Calculated properties

PET-OMAD-S (machine-learned potential) gives Cd₂HfZn₃ (space group No. 123) a volume per atom of 17.3 Å³/atom.

vdW-DF-cx gives HfNi₂As₂ (space group No. 164) a volume per atom of 16.0 Å³/atom.

vdW-DF3-opt1 gives WPtCd (space group No. 129) a volume per atom of 16.7 Å³/atom.

GFN1-xTB (tight binding) predicts that Pb₄SSe₂Te (space group No. 160) (-1.5% biaxial strain parallel to (112̄0)) has a volume per atom of 25.8 Å³/atom.

Experimentally, unstrained ZnS (P63mc) has a volume of 19.81 Å³/atom (diffraction). PET-OMAD-S (machine-learned potential) gives wurtzite ZnS (+1% biaxial strain parallel to (101̄0)) a volume per atom of 19.5 Å³/atom.

Experimentally, Ge (Fd-3m) has a volume of 22.64 Å³/atom (298 K, diffraction). r2SCAN+D3(BJ) predicts that 4H-Ge (space group P63/mmc) (started as P63/mmc) has a volume per atom of 22.6 Å³/atom.

PBEsol gives Cr₄Zn (space group No. 87) a volume per atom of 11.6 Å³/atom.

r2SCAN predicts that CuZrSe₂ (space group No. 164) has a volume per atom of 19.2 Å³/atom.

HSE12s predicts that Zr₂S (space group No. 164) has a volume per atom of 20.0 Å³/atom.

PBEsol predicts that Y2InSbO7 (space group Ama2) has a volume per atom of 12.8 Å³/atom.

EAM (force field) gives TiPtAuCu (space group I-4m2) a volume per atom of 15.1 Å³/atom.

PBEsol gives AlCo₆P₄ (space group No. 187) a volume per atom of 10.9 Å³/atom.

r2SCAN gives Fe₂Co₄AlGaC₂ (space group No. 139) a volume per atom of 10.6 Å³/atom.

When V3Si (Pm-3n) is measured, the volume is 13.15 Å³/atom (diffraction). PET-OMat-S (machine-learned potential) predicts that V3Si (space group Pm-3m) has a volume per atom of 13.2 Å³/atom.

OFR2 predicts that Sn₃Si₆C (space group No. 44) (at 4 GPa) has a volume per atom of 20.6 Å³/atom.

As measured, PdS2 (Pbca) has a volume of 18.99 Å³/atom (diffraction). r2SCAN+D3(BJ) gives 1T-PdS2 (space group P-3m1) a volume per atom of 17.4 Å³/atom.

In the lab, ZrCu2Zn (Fm-3m) shows a volume of 14.75 Å³/atom (diffraction). PBEsol gives ZrCu₂Zn (space group No. 225) a volume per atom of 14.4 Å³/atom.

Measurements on unstrained TiO2 (P42/mnm) find a volume of 10.41 Å³/atom (diffraction). Buckingham (force field) gives TiO2-II (space group Pbcn) (+2.4% uniaxial strain along [010]) a volume per atom of 10.1 Å³/atom.

PET-OMAD-S (machine-learned potential) gives MgV₄GaC₂ (space group No. 187) a volume per atom of 12.2 Å³/atom.

When PdCu3 (Pm-3m) is measured, the volume is 12.56 Å³/atom (diffraction). r2SCAN-L gives L12 PdCu₃ (space group No. 221) a volume per atom of 12.7 Å³/atom.

Experimentally, unstrained TiPt3 (Pm-3m) has a volume of 14.80 Å³/atom (diffraction). PBEsol gives Cu3Au-type TiPt₃ (uniaxial strain ε = -2% along [111]) a volume per atom of 14.7 Å³/atom.

SevenNet-0 (machine-learned potential) gives Ba₂ScTaO₆ (space group No. 123) a volume per atom of 14.4 Å³/atom.

PBEsol predicts that Au₂HgSiTe₄ (space group No. 121) has a volume per atom of 30.2 Å³/atom.

In experiments on BP (F-43m), the volume is 11.77 Å³/atom (diffraction). PBEsol predicts that zinc-blende BP (space group No. 216) has a volume per atom of 11.5 Å³/atom.

LDA predicts that K₂CaCdBi₂ (space group No. 115) has a volume per atom of 33.4 Å³/atom.

r2SCAN gives Ca₂Pd₂Li (space group No. 71) a volume per atom of 21.4 Å³/atom.

HSEsol predicts that LaAg2Al2 (space group I4/mmm) has a volume per atom of 21.0 Å³/atom.

r2SCAN predicts that HfAl₂Mn₃ (space group No. 123) has a volume per atom of 15.4 Å³/atom.

PBEsol predicts that MgCu3B (space group P63/mmc) has a volume per atom of 11.7 Å³/atom.

LAK gives RbBC (space group No. 194) a volume per atom of 13.2 Å³/atom.

BEEF-vdW predicts that A15 Mo₃Ir has a volume per atom of 15.6 Å³/atom.

PET-MAD-S 1.6+D3(BJ) (machine-learned potential) predicts that Mg₂AsH (space group No. 166) has a volume per atom of 21.5 Å³/atom.